At the EAM (force field) level, Mo$_{5}$W$_{2}$ [C2/m, No. 12] shows an average volume per atom of 15.8 Å³ per atom. At the r²SCAN level, C15 Zn$_{2}$Hf shows an average volume per atom of 16.1 Å³ per atom. When it is measured, the volume is 16.34 Å³/atom (diffraction). At the GGA-PBE level, Ga3AlO6 [Cm] (-2.4% uniaxial strain along [010]) shows an average volume per atom of 10.6 Å³ per atom. At the GGA-PBE level, Al$_{2}$BiYO$_{6}$ [I$\bar{4}$2m, No. 121] shows an average volume per atom of 10.7 Å³ per atom. At the PBE+D3(BJ) level, ilmenite-type SnMgO$_{3}$ (at 3 GPa) shows an average volume per atom of 11.4 Å³ per atom. According to PET-OMat-S (machine-learned potential), Hf$_{2}$MgO$_{5}$ [Cmcm, No. 63] (+0.75% uniaxial strain along [001]) has an average volume per atom of 13.5 Å³ per atom. At the PET-OMAD-S (machine-learned potential) level, TiTaC$_{2}$ [P$\bar{6}$m2, No. 187] (at 3 GPa) shows an average volume per atom of 10.3 Å³ per atom. At the GGA-PBEsol level, WP$_{2}$ [C2/m, No. 12] shows an average volume per atom of 14.4 Å³ per atom. Experiment gives WP2 (C2/m) a volume of 14.60 Å³/atom (diffraction).